When RbMg2AsSe [I-4m2] is calculated with DFT (PBEsol), the m_e* is 0.13 m_e.
When Au3Ag2Sn [C2/m] (-1% biaxial strain in the (001) plane) is calculated with PET-MAD-S 1.6 (machine-learned potential), the average volume per atom is 18.5 Å^3/atom.
When BiTeCl [P63mc] (-0.8% biaxial strain in the (0001) plane) is calculated with PBE+D3(BJ), the average volume per atom is 32.1 Å^3/atom.
We ran DFT (r2SCAN) on NiAs-type BaO (under biaxial strain of +0.5% in the (0001) plane) (remark: without LO-TO splitting) and found that its maximum zone-center phonon frequency (no LO-TO splitting) is 429 cm⁻¹. Measurements on unstrained BaO (Fm-3m) find a highest zone-centre phonon of 146 cm⁻¹ (infrared TO mode).
When Li2Ni3GaO6 [C2] is calculated with PBE+U, the cell parameter a is 5.117 Å, the cell parameter along the b axis is 8.833 Å, the unit-cell edge length c is 9.789 Å and the lattice parameter β (conventional cell) is 100.0 deg.
We ran DFT (LDA) on zinc-blende BaS and found that its theoretical smallest valence-to-conduction band gap at the same k-point is 3.191 eV. Experiment gives BaS (NaCl structure, Fm-3m) a smallest direct gap of 3.94 eV (2 K, at X).
When MnFeCo3Ni3 [P4mm] is calculated with MEAM (force field) (remark: without LO-TO splitting), the maximum zone-center phonon frequency (no LO-TO splitting) is 292 cm⁻¹.
We ran DFT (r2SCAN) on Sn2Si3 [C2/m] (+3.6% shear strain between [001] and [010]) and found that its theoretical E_g is 0.32 eV.
When antiperovskite Co3GaN (in the unit cell of Cr3GaN) is calculated with PET-OMat-S (machine-learned potential), the longitudinal acoustic velocity (polycrystalline average) is 5.586 km s⁻¹, the S-wave velocity of the polycrystalline material is 3.100 km s⁻¹ and the Debye temperature from elastic constants is 459.4 K.
We ran PBEsol+D3(BJ) on InGa3P3Sb [Pmm2] (uniaxially strained by +1.2% along [100]) and found that its electronic DOS in a window of about ±0.2 eV centered on the Fermi energy is 0.016 states/eV per atom.
We ran PBE+U on GdZnTl [P63/mmc] (+1.6% biaxial strain in the (0001) plane, other dimensions held) and found that its largest single-site spin moment (m_max) is 7.271 μB.
When La2Pd2ZnSn [Pc] (under biaxial strain of -1.2% in the (100) plane) is calculated with RPBE, the electronic DOS in a window of about ±0.4 eV centered on the Fermi energy is 0.690 states/eV per atom.
When In6PAs4Sb [P3m1] (uniaxially strained by +2.4% along [0001]) is calculated with DFT (PBE), the average volume per atom is 30.5 Å^3/atom.
We ran DFT (PBEsol) on KNbH3 [Pm-3m] (under biaxial strain of +2% in the (111) plane) (remark: without LO-TO splitting) and found that its maximum zone-center phonon frequency (no LO-TO splitting) is 1357 cm⁻¹.
We ran PET-OMAD-S (machine-learned potential) on TaNbW2 [C2/m] (C2/m atomic arrangement with 44% mixed pairs) and found that its ΔH_f is -0.04 eV atom⁻¹.
When Cu6GaBi [Pmm2] is calculated with DFT (PBE), the electronic DOS in a window of about ±0.2 eV centered on the Fermi energy is 0.302 states/eV per atom.
When ZrSe2 [P-3m1] is calculated with PBE+rVV10L (remark: without LO-TO splitting), the maximum zone-center phonon frequency (no LO-TO splitting) is 243 cm⁻¹.
When VMnAs [P4/nmm] is calculated with DFT (PBEsol), the electronic DOS in a window of about ±0.2 eV centered on the Fermi energy is 1.134 states/eV per atom, the spin polarization ratio near the Fermi energy is 0.10 % and the largest single-site spin moment (m_max) is 2.299 μB.
We ran PET-MAD-S 1.6 (machine-learned potential) on Ta5NbN3 [Cm] (under biaxial strain of -2% in the (001) plane) and found that its average volume per atom is 13.1 Å^3/atom.
When HfZrO4 [P21] is calculated with DFT (PBEsol), the minimum nearest-neighbour distance for Zr is 2.051 Å.
We ran rev-vdW-DF2 on ScGe2SbTe5 [P3m1] and found that its average volume per atom is 29.2 Å^3/atom.
We ran DFT (PBEsol) on HfSi2O6 [C222] and found that its D_calc is 3.598 g/cc, its mean distance to the closest neighbouring atom is 1.657 Å, its cell parameter a is 5.188 Å, its cell parameter along the b axis is 9.831 Å, its unit-cell edge length c is 5.983 Å and its average distance from the Hf site to its 4 nearest neighbors is 1.928 Å.
We ran MACE-MPA-0 (machine-learned potential) on ZrNb5N6 [C2/m] and found that its average volume per atom is 11.4 Å^3/atom.
When GaAl2PAs2 [Imm2] is calculated with DFT (LDA), the hole effective mass m_h* harmonically averaged over directions is 0.227 m_e.